DFT results

## ScIrRhGa (F$\bar{4}$3m, no. 216)
GGA-PBEsol results
lowest optical phonon frequency at Γ (imaginary shown as negative): 163.7 cm⁻¹

## aluminum phosphate (P2$_1$, no. 4), -1.2% biaxial strain in the (001) plane
PET-OMat-S (machine-learned potential) results
cell volume per atom: 15.9 Å³/atom
measured: unstrained AlPO4 (P3121): volume 12.89 Å³/atom (diffraction)

## Sr$_2$AgAs (R$\bar{3}$m, no. 166)
GGA-PBEsol results
Debye temperature from elastic constants: 189.3 K

## BaSrAg2Ga2 (P-3m1)
DFT-LDA results
cell volume per atom: 25.3 Å³/atom

## Ni$_4$In$_7$Sn (P$\bar{4}$3m, no. 215)
GGA-PBEsol results
cell volume per atom: 19.2 Å³/atom

## SrMg2Zn2 (C2/m)
LAK results
D(E) averaged from about 0.2 eV below to about 0.2 eV above E$_F$: 0.592 states/eV per atom

## Rb$_2$ZrF$_4$Cl$_2$ (C2/m, no. 12)
GGA-PBEsol results
remark: doubtful: two programs disagree under PBEsol
harmonic average of the effective mass of holes over crystal directions: 5.985 m₀

## Ti$_2$Sn$_3$S$_4$Se$_6$ (P3m1, no. 156)
rVV10 results
remark: doubtful: the gap is so narrow that the bands may be crossed or inverted
calculated minimum direct band gap: 0.027 eV

## RbAgS (P$\bar{6}$m2, no. 187)
RPA@r²SCAN results
ΔH$_f$: -0.81 eV per atom

## GaB4P4Sb (I-4)
vdW-DF-cx results
cell volume per atom: 14.6 Å³/atom

## MgAl5 (P1)
HSE results
D(E) averaged from about 0.2 eV below to about 0.2 eV above E$_F$: 0.386 states/eV per atom

## Al$_3$P$_2$Sb (I$\bar{4}$m2, no. 119), -2% biaxial strain in the (001) plane
r²SCAN results
calculated minimum direct band gap: 1.468 eV

## In$_2$Ga$_2$PAs$_3$ (R3m, no. 160)
r²SCAN results
lattice constant a: 4.123 Å
c: 40.66 Å
crystallographic density D$_x$: 5.200 g/cm3
average nearest-neighbour interatomic distance: 2.487 Å

## HgMg$_3$TeSe$_3$ (R3m, no. 160)
GGA-PBEsol results
speed of sound (longitudinal, polycrystalline): 3.673 km s⁻¹
polycrystalline transverse sound velocity: 1.719 km s⁻¹
Debye temperature from elastic constants: 188.9 K

## L12 TiPd$_3$ (Pm$\bar{3}$m, no. 221), -0.75% biaxial strain in the (111) plane
MEAM (force field) results
remark: without LO-TO splitting
highest optical phonon frequency at Γ: 267 cm⁻¹

## Mo6AlGe (Pm-3)
vdW-DF-cx results
cell volume per atom: 14.9 Å³/atom

## Ta3S2 (I4/mmm)
sX-LDA results
calculated energy gap: 0.00 eV

## Nb$_2$MoRu$_4$Cu (P4/mmm, no. 123)
HSE results
cell volume per atom: 14.5 Å³/atom

## cotunnite-type zirconia
r²SCAN results
lattice constant a: 5.577 Å
unit cell dimension b: 3.350 Å
c: 6.496 Å
crystallographic density D$_x$: 6.744 g/cm3
average nearest-neighbour interatomic distance: 2.151 Å
shortest Zr nearest-neighbor distance: 2.145 Å
measured: ZrO2 (baddeleyite, P21/c): density 5.89 g/cm³ (specific gravity)

## HfTa$_3$CN$_3$ (Pm$\bar{3}$m, no. 221), on the lattice of HfZr3CN3
HSE results
calculated energy gap: 0.00 eV

## YNbSe$_4$ (C2/c, no. 15), +2% biaxial strain in the (010) plane
PET-MAD-S 1.6 (machine-learned potential) results
lowest optical phonon frequency at Γ (imaginary shown as negative): 63.13 cm⁻¹

## Pb$_2$CdSeS$_2$ (C2/c, no. 15)
r²SCAN results
calculated energy gap: 0.82 eV

## MgZrIrTl (F$\bar{4}$3m, no. 216)
GGA-PBEsol results
harmonic average of the effective mass of holes over crystal directions: 0.495 m₀
Hill shear modulus: 34.78 GPa
polycrystalline Young's modulus (Hill): 96.25 GPa
second-order elastic constant C$_{11}$: 149.6 GPa
second-order elastic constant C$_{12}$: 132.4 GPa

## Zr$_3$ScAu$_4$ (I4mm, no. 107)
GGA-PBEsol results
ΔH$_f$: -0.59 eV per atom

## Ti$_6$HfNb$_2$In$_3$ (Cmmm, no. 65), +2.4% biaxial strain in the (001) plane, other dimensions held
r²SCAN results
calculated energy gap: 0.00 eV

## KLiCu$_2$Br$_4$ (I222, no. 23)
MS-PBEl results
cell volume per atom: 31.4 Å³/atom

## Co3Si (Pm-3m), +1.5% biaxial strain in the (111) plane, other dimensions held
LDA (VWN) results
D(E) averaged from about 0.2 eV below to about 0.2 eV above E$_F$: 1.759 states/eV per atom
mean carrier speed at the Fermi energy: 1.432 10⁵ m/s
spin polarisation in the vicinity of the Fermi level: -47.33 %
largest atomic spin magnetic moment: 0.869 Bohr magnetons

## CuAgCdSnS4 (I-4)
HSE results
cell volume per atom: 23.1 Å³/atom

## In5As4Sb (I-4), +3.6% shear strain between [001] and [110]
r²SCAN+SOC results
strain energy: 4.228 meV per atom
σ$_{shear}$: 1.280 GPa

## Ba$_4$Zr$_3$PbO$_{12}$ (Im$\bar{3}$m, no. 229)
HSE results
ΔH$_f$: -3.05 eV per atom

## Al$_3$InAs$_4$ (P$\bar{4}$3m, no. 215)
MACE-MPA-0 (machine-learned potential) results
cell volume per atom: 24.8 Å³/atom

## montroydite (HgO) (Pnma), +2% biaxial strain in the (001) plane, other dimensions held
HSE06+D3 results
remark: without LO-TO splitting
highest optical phonon frequency at Γ: 630 cm⁻¹